Task: estimate the DFT-r2SCAN result for rhombohedral Ge<sub>7</sub>Si (space group R3, rhombohedral) (remark: doubtful; metallic, and in good metals electrons carry most of the heat; the lattice part leaves out scattering by electrons, so may be too high).
Answer: κ<sub>L</sub> perpendicular to c at 300 K 12.87 W/m·K

Q: What does N12-SX give for rhombohedral GaS (space group R-3m, rhombohedral) (+3.38% shear strain between [1-100] and [0001])?
A: The computed VBM–CBM gap is 2.61 eV.
In the lab, GaS (3-layer polytype, R-3m) shows a band gap of 2.55 eV (film, room-temperature photoluminescence).

Task: estimate the DFT-HSE06 result for wolframite-type MgMoO<sub>4</sub>.
Answer: computed VBM–CBM gap 4.09 eV
Measurements on MgMoO4 (C2/m) find an optical gap of 4.97 eV (the energy at which the edge's Urbach tails converge, from 100 to 500 K, by optical absorption, on a single crystal).

Q: What does MACE-MPA-0 (machine-learned potential) give for SrNiRuGe2 (space group I-4m2) (-1.5% biaxial strain in the (001) plane)?
A: The average volume per atom is 18.8 A^3/atom.

Q: What does PET-MAD-S 1.6 (machine-learned potential) give for orthorhombic CGe (space group Imm2, orthorhombic) (remark: without LO-TO splitting)?
A: The highest Γ-point phonon frequency is 873 cm-1.

Q: What does DFT-PBEsol give for ScAgAl (space group Amm2) (remark: doubtful: it relaxed to a cell whose proportions differ from the given one's by over 8%)?
A: The DOS within ~0.4 eV of E<sub>F</sub> is 0.698 states/eV per atom, the Hill-averaged shear modulus G<sub>H</sub> is 51.68 GPa, the Young's modulus (Voigt–Reuss–Hill average) is 130.7 GPa, the highest Γ-point phonon frequency of the simulation cell is 309.0 cm-1, the ν<sub>VRH</sub> is 0.264 and the longitudinal sound speed in the polycrystalline material is 5.450 km s⁻¹.

Task: estimate the DFT-r2SCAN result for CsRbLiInH6 (space group P3m1) (+1.6% biaxial strain in the (0001) plane).
Answer: static k value 10.4

Task: estimate the DFT-PBEsol result for hexagonal Ba<sub>2</sub>PbSiZn<sub>2</sub> (space group P-6m2, hexagonal) (+2.25% shear strain between [1-100] and [11-20]).
Answer: DOS within ~0.2 eV of E<sub>F</sub> 0.365 states/eV per atom, strain energy E<sub>s</sub> 1.406 meV/atom and shear stress τ 0.653 GPa